DFT (PBEsol) predicts that rhombohedral ordered Ga₀.₈In₀.₂N [R-3m] (+0.5% equibiaxial strain in (0001)) has an atomic volume of 10 Å³/atom.

GFN1-xTB (tight binding) predicts that monoclinic ordered Ge₀.₃₁₂₅Si₀.₆₈₇₅ [Pm] has an atomic volume of 23 Å³/atom.

rVV10 gives tetragonal B₂NAs [P-4m2] an atomic volume of 10 Å³/atom.

PET-OMAD-S (machine-learned potential) gives orthorhombic TaWAl₄ intermetallic [Cmmm] an atomic volume of 15 Å³/atom.

PET-OMat-S (machine-learned potential) gives tetragonal ordered Cs₀.₅K₀.₂₅Li₀.₂₅Cl [P4mm] an atomic volume of 37 Å³/atom.

Measurements on Li2AuGa (F-43m) find a volume of 14.81 Å³/atom (diffraction). MS2 gives cubic Li₂AuGa intermetallic [F-43m] an atomic volume of 15 Å³/atom.

In experiments on PdZn (P4/mmm), the volume is 14.06 Å³/atom (diffraction). DFT-LDA predicts that L10 PdZn [P4/mmm] has an atomic volume of 13 Å³/atom.

DFT (PBE) predicts that triclinic ordered Na₀.₇₅Li₀.₂₅FeSe₂ [P1] has an atomic volume of 26 Å³/atom.

Experiment gives SiO2 (P41212) a volume of 14.40 Å³/atom (338 K, diffraction). BKS (force field) gives alpha-cristobalite SiO2 [P41212] an atomic volume of 13 Å³/atom.

DFT (PBEsol) predicts that orthorhombic ordered Hg₀.₅Cd₀.₅Se₀.₅Te₀.₅ [Pmm2] has an atomic volume of 31 Å³/atom.

PET-OMAD-S (machine-learned potential) predicts that HfTi3N2 [Amm2] (+1% biaxial strain in the (010) plane) has an atomic volume of 13 Å³/atom.

In the lab, Si (Fd-3m) shows a volume of 20.02 Å³/atom (diffraction). r²SCAN+rVV10 gives hexagonal diamond Si an atomic volume of 20 Å³/atom.

r2SCAN meta-GGA gives rhombohedral AlGaNAs [R3m] an atomic volume of 17 Å³/atom.

r2SCAN meta-GGA gives rhombohedral Ga₂CaGeO₆ [R-3] (P = 3 GPa) an atomic volume of 12 Å³/atom.

rigid-ion Morse (force field) gives cubic ordered Ba₀.₅Sr₀.₅TiO₃ [Fm-3m] (-1.5% equibiaxial strain in (001)) an atomic volume of 12 Å³/atom.

In the lab, unstrained ScAs (Fm-3m) shows a volume of 20.39 Å³/atom (diffraction). PET-OMat-S (machine-learned potential) gives NaCl-type ScAs (-1% equibiaxial strain in (001)) an atomic volume of 20 Å³/atom.